Computed values

Calculations on K4CdN2 (R-3m, rhombohedral) with r²SCAN (remark: doubtful) yield a reciprocal of the direction-averaged inverse hole effective mass of 3.901 m0.
Calculations on Cd2ZnSeTe2 (I-4m2, tetragonal) (in the Hg2ZnSeTe2 lattice) with PET-MAD-S 1.6 (machine-learned potential) yield a frequency of the lowest Γ-point optical mode (negative values denote imaginary frequencies) of 44.29 1/cm.
With HSE06, we obtain for ordered Sn0.5Si0.5C2 (P1, triclinic) (remark: doubtful: the cells may differ in a second way, such as a distortion that only some of them made, so their differences needn't come from the stated change) a computed bandgap of 0.00 eV.
With GFN1-xTB (tight binding), we obtain for W3SSe5 (P3m1, trigonal) an average DOS within approximately ±0.2 eV of the Fermi level of 0.263 states/eV per atom, a G_VRH of 41.80 GPa, a VRH-averaged elastic modulus E of 102.9 GPa, an elastic tensor component C11 of 179.4 GPa, an elastic tensor component C12 of 10.70 GPa and an elastic tensor component C13 of 37.82 GPa.
Calculations on Mg2Y3Sc (P4/mmm) (-3% uniaxial strain along [100]) with PET-OMAD-S (machine-learned potential) yield a volume per atom of 26.8 Å^3/atom.
With PET-OMAD-S (machine-learned potential), we obtain for CsTiO6Cl (P312, trigonal) (under biaxial strain of -1.2% in the (0001) plane) a strain energy of 3.413 meV per atom and a mean in-plane stress (negative in compression) of -3.043 GPa.
Experiment gives ScVO4 (I41/amd) a volume of 11.72 Å³/atom (diffraction). With PBEsol, we obtain for ScVO4 (Cmcm, orthorhombic) a volume per atom of 13.0 Å^3/atom.
Calculations on CaAgSi3 (I4mm, tetragonal) with PBEsol yield a formation energy from the elements of -0.24 eV per atom.
Calculations on Hf5Cr (P4/mmm) with PBEsol+SOC yield a magnetic moment of 0.36 Bohr magnetons per atom.
With MACE-MPA-0 (machine-learned potential), we obtain for Ca2SeH2 (P-3m1, trigonal) a G_VRH of 31.52 GPa, a VRH-averaged elastic modulus E of 76.83 GPa, an elastic tensor component C11 of 78.77 GPa, an elastic tensor component C12 of 21.12 GPa, an elastic tensor component C13 of 30.83 GPa and an elastic tensor component C33 of 89.55 GPa.
With rVV10, we obtain for Ta2Te (P4/nmm, tetragonal) a frequency of the lowest Γ-point optical mode (negative values denote imaginary frequencies) of 31.92 1/cm.
Calculations on CaRu2Al3 (P4/mmm) with PBEsol yield an elastic tensor component C33 of 146.3 GPa, an elastic tensor component C44 of 76.89 GPa, a polycrystalline Poisson's ratio ν (Hill average) of 0.232, a polycrystalline P-wave velocity of 6.141 km s⁻¹, a shear sound speed (polycrystalline) of 3.628 km s⁻¹ and a θD from the mean sound velocity of 473.1 K.
With r²SCAN, we obtain for ordered NbAs0.125P0.875 (Cmm2, orthorhombic) (under biaxial strain of -0.8% in the (010) plane) (remark: without LO-TO splitting) a top zone-centre optical mode of 400 1/cm.
With r²SCAN, we obtain for Ba2LiAuAs2 (P-6m2, hexagonal) (+2% (10-10) biaxial strain, out-of-plane dimension fixed) a mean nearest-neighbour distance of 2.936 Å, a distance from arsenic to the closest atom in its first coordination shell of 2.646 Å and a maximum distance from As to its first-shell neighbors of 2.691 Å.
Calculations on Sc3Pt2Zn (P4/mmm, tetragonal) with r²SCAN yield a volume per atom of 17.9 Å^3/atom.
Calculations on MgCdSi2SbP3 (P1, triclinic) with PBEsol yield a volume per atom of 22.7 Å^3/atom.
Calculations on Cl3F (Cmc21, orthorhombic) (P = 2 GPa) with HSE06+D3 yield an a-axis lattice constant of 6.396 Å, a b lattice parameter of 7.931 Å, a c-axis lattice parameter of 7.110 Å, a mass per unit volume of 2.309 g/cc, a mean nearest-neighbour distance of 1.816 Å and a distance from chlorine to the closest atom in its first coordination shell of 1.666 Å.
With LDA, we obtain for YNiInSi2 (I-4m2) a computed bandgap of 0.00 eV.
With r²SCAN+D3(BJ), we obtain for ordered Mo0.5W0.5Au5 (C2/m, monoclinic) (remark: doubtful: the cells may be in different spin or electronic states, so their differences needn't come from the stated change) a mixing enthalpy with respect to Cmmm WAu5 and Cmmm MoAu5 of -9.106 meV per atom.
Calculations on Pd3In (Pmm2) with PBEsol yield a mass per unit volume of 11.44 g/cc, a mean nearest-neighbour distance of 2.735 Å, an a-axis lattice constant of 3.059 Å, a b lattice parameter of 4.489 Å, a c-axis lattice parameter of 4.588 Å and a ⟨dNN⟩ (In site, 12-fold coordination) of 2.831 Å.
Calculations on MgNb2Ni3 (P4/mmm, tetragonal) with r²SCAN yield an average DOS within approximately ±0.2 eV of the Fermi level of 0.680 states/eV per atom.
With r²SCAN0, we obtain for SrAlGaB2O7 (R3, rhombohedral) (under biaxial strain of -1.5% in the (0001) plane) a volume per atom of 13.9 Å^3/atom.
Calculations on TiRu2PtAl2 (Cmmm) with r²SCAN yield a formation energy from the elements of -0.97 eV per atom.
With HSE06, we obtain for CuAl7 (Cmmm, orthorhombic) a computed bandgap of 0.00 eV.
With r²SCAN+D3(BJ)-ATM, we obtain for ZrAgGa (I4mm, tetragonal) a volume per atom of 17.9 Å^3/atom.
With r²SCAN, we obtain for CuGaO2 (C2/m) a G_VRH of 65.92 GPa, a VRH-averaged elastic modulus E of 175.6 GPa, a polycrystalline Poisson's ratio ν (Hill average) of 0.332, a polycrystalline P-wave velocity of 6.478 km s⁻¹, a shear sound speed (polycrystalline) of 3.247 km s⁻¹ and a θD from the mean sound velocity of 487.9 K.
Calculations on Al3P2As (Imm2) with PET-OMAD-S (machine-learned potential) yield a θD from the mean sound velocity of 449.8 K.
With r²SCAN, we obtain for Sn6S5Se (P-3m1) (on the lattice of Pb6S5Se) a mean nearest-neighbour distance of 2.998 Å and a ⟨dNN⟩ (Sn site, 6-fold coordination) of 3.004 Å.
When Au4Al (P213) is measured, the volume is 16.59 Å³/atom (diffraction). With PBEsol, we obtain for Au4Al (C2/m) a volume per atom of 16.6 Å^3/atom.
With r²SCAN, we obtain for SrTiSb (I4/mmm) (+0.5% biaxial strain in the (110) plane) a volume per atom of 27.9 Å^3/atom.
Calculations on Ga3AlAsSb3 (Pmm2) with r²SCAN yield a formation energy from the elements of -0.30 eV per atom.
With PBEsol+SOC, we obtain for Ti2Ta4N3 (Cm) (remark: doubtful: it includes the strain energy of another functional's geometry) a formation energy from the elements of -1.22 eV per atom.